Computed values

- Cd1 F4 Pb1 (space group R-3m): PET-MAD-S 1.6 (machine-learned potential) K_0 88 GPa
- Ni1 Pd1 Si2 (space group P21/m), (001)-oriented surface, 5.8-Å-thick slab: PBEsol surface formation energy 1.92 J/m^2
- C2 Ge1 Si4 Sn1 (space group Cm): GFN1-xTB (tight binding) volume per atom 17.4 Å^3/atom
- Al1 As5 Ga4 (space group Cm), (010)-oriented surface, 8.2-Å-thick slab: AM05 ionization potential 4.94 eV
- Heusler Co2MnGa, point defect Ga(Co)^0, 32-site supercell, all Δμ = 0 relative to the elemental phases: PET-OMat-S (machine-learned potential) energy of formation 0.76 eV
- Cd2 Se1 Te3 Zn2 (space group R3m), (11-20)-oriented surface, 8.9-Å-thick slab: PBE surface formation energy 0.21 J/m^2
- M'-type YTaO4, (010)-oriented surface, 10.8-Å-thick slab: PBEsol calculated VBM–CBM gap 4.09 eV [lab value: YTaO4 (P2/c): optical gap = 5.1 eV (at an unstated temperature, from absorption and luminescence, on a powder)]
- Au1 Cl2 Cs1 I1 (space group Fmmm): PBE E_f -1.02 eV atom⁻¹
- Ni, (001)-oriented surface, 8.7-Å-thick slab: PBEsol nearest-neighbor distance averaged over all atoms 2.413 Å, film thickness t from the outermost nuclear positions 6.824 Å, minimum nearest-neighbour distance 2.404 Å
- Ag1 Al1 (space group R-3m), point defect V(Al)^0, Al-rich case, periodic cell with 32 atoms: MACE-MPA-0 (machine-learned potential) energy of formation 0.53 eV
- Rh2 Ti1 W1 (space group P4/mmm): r2SCAN density of electronic states g(E) within roughly 0.2 eV on either side of the Fermi level 0.783 states/eV per atom, mean carrier speed at the Fermi energy 4.210 10⁵ m/s
- Hf2 N6 Nb2 Ti1 Zr1 (space group C2): PBEsol theoretical density 9.768 g cm⁻³, nearest-neighbor distance averaged over all atoms 2.174 Å, a-axis lattice constant 5.404 Å, lattice parameter b 9.451 Å, c-axis lattice parameter 5.399 Å, β (conventional cell) 109.2 deg
- C1 N2 Ti3 (space group P21/m), point defect B(N) (site 1 of 2), with 25% boron: LDA density of electronic states g(E) within roughly 0.4 eV on either side of the Fermi level 0.296 states/eV per atom
- Co1 Ni1 Si2 (space group Pmn21), (100)-oriented surface, 7.8-Å-thick slab: LDA density of electronic states g(E) within roughly 0.2 eV on either side of the Fermi level 0.482 states/eV per atom
- In5 P3 Sb2 (space group Imm2), (100)-oriented surface, 8.6-Å-thick slab: r2SCAN ionization potential 5.16 eV
- In2TeSe (space group R3m), sheet, 2 layers: r2SCAN+D3(BJ) (remark: doubtful) ionization potential 5.31 eV